First-principles data

Compound & Symmetry & System & experiment & Theory & Result \\
\hline
SnCdO2 & P4/nmm, #129 & - & - & rev-vdW-DF2 & theoretical density 6.641 g/cc; mean nearest-neighbour distance 2.241 Å; unit-cell parameter a 4.053 Å; length of lattice vector c 8.010 Å; average Cd-site bond length (4 nearest neighbors) 2.223 Å \\
Fe2SeTe & P4mm, #99 & - & - & rev-vdW-DF2 & theoretical density 6.818 g/cc; mean nearest-neighbour distance 2.431 Å; unit-cell parameter a 3.565 Å; length of lattice vector c 6.100 Å; average Fe-site bond length (8 nearest neighbors) 2.497 Å \\
Sr2TiNbO6 & P4/mmm, #123 & - & - & r2SCAN & theoretical density 5.425 g/cc; mean nearest-neighbour distance 2.135 Å; unit-cell parameter a 3.982 Å; length of lattice vector c 7.954 Å; average Ti-site bond length (6 nearest neighbors) 1.986 Å \\
MgZn2O3 & P3m1, #156 & - & - & PBEsol & theoretical density 4.741 g/cc; mean nearest-neighbour distance 1.971 Å; unit-cell parameter a 3.231 Å; length of lattice vector c 7.868 Å; average O-site bond length (4 nearest neighbors) 1.975 Å \\
GeSi4C5 & R3m & - & - & PBEsol & theoretical density 3.821 g/cc; mean nearest-neighbour distance 1.893 Å; unit-cell parameter a 3.109 Å; length of lattice vector c 38.16 Å; average Ge-site bond length (4 nearest neighbors) 1.944 Å \\
Sc10Ge3Si3 & P-62m, #189 & - & - & PBE & theoretical density 3.913 g/cc; mean nearest-neighbour distance 2.756 Å; unit-cell parameter a 7.925 Å; length of lattice vector c 5.865 Å; mean first-shell distance at the Sc site 3.020 Å \\
NaV2O5 & Pmmn, #59 & Pmmn before relaxation & a = 3.61, b = 11.311, c = 4.8 Å (295 K, diffraction, on the paper's own axes); NaV2O5 (α', Pmn21): density = 3.47 g/cm³ (X-ray density from lattice constants) & r2SCAN & theoretical density 3.511 g/cc; mean nearest-neighbour distance 1.819 Å; unit-cell parameter a 3.593 Å; unit-cell edge length b 11.28 Å; length of lattice vector c 4.780 Å; minimum distance from V to any other atom 1.622 Å \\
Cr2BiBr2I & Pmm2, #25 & - & - & rev-vdW-DF2 & theoretical density 6.087 g/cc; mean nearest-neighbour distance 2.606 Å; unit-cell parameter a 3.629 Å; unit-cell edge length b 5.784 Å; length of lattice vector c 7.794 Å; average Bi-site bond length (2 nearest neighbors) 2.891 Å \\
CoNi2AgAl4 & P4/mmm, #123 & - & - & LDA & theoretical density 6.614 g/cc; mean nearest-neighbour distance 2.485 Å; unit-cell parameter a 4.047 Å; length of lattice vector c 6.012 Å; average Co-site bond length (8 nearest neighbors) 2.448 Å \\
CdNi2O4 & I4_1/amd, #141 & - & - & PBEsol & theoretical density 6.470 g/cc; mean nearest-neighbour distance 1.966 Å; unit-cell parameter a 5.910 Å; length of lattice vector c 8.635 Å; minimum distance from Ni to any other atom 1.937 Å \\
BaIr2Bi2 & I4/mmm & - & - & PBEsol & theoretical density 12.24 g/cc; mean nearest-neighbour distance 2.858 Å; unit-cell parameter a 4.294 Å; length of lattice vector c 13.83 Å; average Bi-site bond length (4 nearest neighbors) 2.685 Å \\
Na2PbNP & P4/mmm, #123 & - & - & PBE & theoretical density 4.997 g/cc; mean nearest-neighbour distance 2.503 Å; unit-cell parameter a 4.637 Å; length of lattice vector c 4.608 Å; average Na-site bond length (2 nearest neighbors) 2.319 Å \\
zincblende SnGe & - & (001)-plane biaxial strain: +3% & - & PBEsol & theoretical density 5.408 g/cc; mean nearest-neighbour distance 2.674 Å; smallest first-neighbour distance of tin 2.674 Å; maximum distance from Sn to its first-shell neighbors 2.674 Å; out-of-plane strain ε⊥ for the (001) orientation -2.838 % \\
rocksalt hafnium carbide & - & (110)-plane biaxial strain: +0.5% & unstrained HfC (cubic, Fm-3m): density = 12.76 g/cm³ (theoretical (fully dense)) & PBEsol & theoretical density 12.86 g/cc; mean nearest-neighbour distance 2.305 Å; smallest first-neighbour distance of carbon 2.305 Å; maximum distance from C to its first-shell neighbors 2.314 Å; out-of-plane strain ε⊥ for the (110) orientation -0.266 % \\
Ge3Sn & P3m1, #156 & - & - & PBE & theoretical density 5.197 g/cc; mean nearest-neighbour distance 2.561 Å; unit-cell parameter a 4.229 Å; length of lattice vector c 13.89 Å; average Sn-site bond length (4 nearest neighbors) 2.641 Å \\
AgSb2GaSe5 & P3m1, #156 & - & - & PBE+D3(BJ) & theoretical density 6.467 g/cc; mean nearest-neighbour distance 2.743 Å; unit-cell parameter a 3.949 Å; length of lattice vector c 15.52 Å; average Ag-site bond length (6 nearest neighbors) 2.775 Å \\
HfTaTi2O8 & P-4m2, #115 & - & - & PBE & theoretical density 7.607 g/cc; mean nearest-neighbour distance 1.980 Å; unit-cell parameter a 3.499 Å; length of lattice vector c 10.40 Å; average Ta-site bond length (4 nearest neighbors) 1.960 Å \\
VTaC2 & R-3m & - & - & PBEsol & theoretical density 10.72 g/cc; mean nearest-neighbour distance 2.136 Å; unit-cell parameter a 3.051 Å; length of lattice vector c 29.50 Å; average V-site bond length (6 nearest neighbors) 2.104 Å \\
KPdIn & F-43m, #216 & - & - & PBE & theoretical density 4.946 g/cc; mean nearest-neighbour distance 3.051 Å; unit-cell parameter a 7.045 Å; average Pd-site bond length (8 nearest neighbors) 3.051 Å \\
Al4SbAs3 & P-43m, #215 & (001)-plane biaxial strain: +0.75% & - & PBE & theoretical density 3.723 g/cc; mean nearest-neighbour distance 2.529 Å; smallest first-neighbour distance of antimony 2.635 Å; maximum distance from Sb to its first-shell neighbors 2.635 Å; out-of-plane strain ε⊥ for the (001) orientation -0.710 % \\
In2GaSb3 & Cmc2_1, #36 & - & - & PBE & theoretical density 5.380 g/cc; mean nearest-neighbour distance 2.751 Å; unit-cell parameter a 13.73 Å; unit-cell edge length b 7.932 Å; length of lattice vector c 7.534 Å; average Sb-site bond length (4 nearest neighbors) 2.813 Å \\
BaFeCO2 & P4/mmm, #123 & - & - & PBE & theoretical density 6.040 g/cc; mean nearest-neighbour distance 2.145 Å; unit-cell parameter a 4.170 Å; length of lattice vector c 3.749 Å; average Ba-site bond length (12 nearest neighbors) 2.852 Å \\
YBaCuCrO5 & P4mm & - & - & PBEsol & theoretical density 6.280 g/cc; mean nearest-neighbour distance 2.048 Å; unit-cell parameter a 3.855 Å; length of lattice vector c 7.505 Å; average Cr-site bond length (5 nearest neighbors) 1.927 Å \\
Mg7ZnSe8 & Cmmm, #65 & - & - & PBEsol & theoretical density 4.500 g/cc; mean nearest-neighbour distance 2.692 Å; unit-cell parameter a 7.679 Å; unit-cell edge length b 10.85 Å; length of lattice vector c 7.684 Å; average Se-site bond length (6 nearest neighbors) 2.715 Å \\
RbBr (rubidium bromide) & P6_3/mmc, #194 & - & RbBr (cubic, Fm-3m): density = 3.35 g/cm³ (298 K) & PBEsol & theoretical density 2.756 g/cc; mean nearest-neighbour distance 3.360 Å; unit-cell parameter a 5.820 Å; length of lattice vector c 6.793 Å; minimum distance from Rb to any other atom 3.360 Å \\
LiHTaNbO6 & R3 & - & - & PBEsol & theoretical density 6.584 g/cc; mean nearest-neighbour distance 1.750 Å; unit-cell parameter a 4.841 Å; length of lattice vector c 14.09 Å; average H-site bond length (6 nearest neighbors) 2.164 Å \\
BAlP2 & R3m & - & - & PBEsol & theoretical density 2.615 g/cc; mean nearest-neighbour distance 2.076 Å; unit-cell parameter a 3.505 Å; length of lattice vector c 17.86 Å; average B-site bond length (4 nearest neighbors) 2.075 Å \\
AuScSbCl & R3m, #160 & under 1.5 GPa pressure & - & PBE & theoretical density 6.400 g/cc; mean nearest-neighbour distance 2.729 Å; average Sc-site bond length (6 nearest neighbors) 2.949 Å \\
WNb2 & Fmmm, #69 & - & - & PBEsol & theoretical density 12.20 g/cc; mean nearest-neighbour distance 2.760 Å; unit-cell parameter a 3.211 Å; unit-cell edge length b 4.560 Å; length of lattice vector c 13.74 Å; average Nb-site bond length (8 nearest neighbors) 2.802 Å \\
InGa3S4 & P3m1, #156 & - & - & PBE+D3(BJ) & theoretical density 4.161 g/cc; mean nearest-neighbour distance 2.393 Å; unit-cell parameter a 3.658 Å; length of lattice vector c 15.58 Å; average S-site bond length (3 nearest neighbors) 2.393 Å \\
PbTiO3 (PTO) & Pm-3m, #221 & - & a = 3.97 Å (cubic); PbTiO3 (P4mm): density = 7.9 g/cm³ (single crystal) & LDA & theoretical density 8.593 g/cc; mean nearest-neighbour distance 2.103 Å; unit-cell parameter a 3.883 Å; average Ti-site bond length (6 nearest neighbors) 1.942 Å \\
PtTe2 & P-3m1 & - & density = 10.16 g/cm³ (moncheite), a = 4.02 Å (CdI2 type) & PBE+D3(BJ) & theoretical density 10.36 g/cc; mean nearest-neighbour distance 2.705 Å; unit-cell parameter a 4.054 Å; length of lattice vector c 5.073 Å; average Te-site bond length (3 nearest neighbors) 2.705 Å \\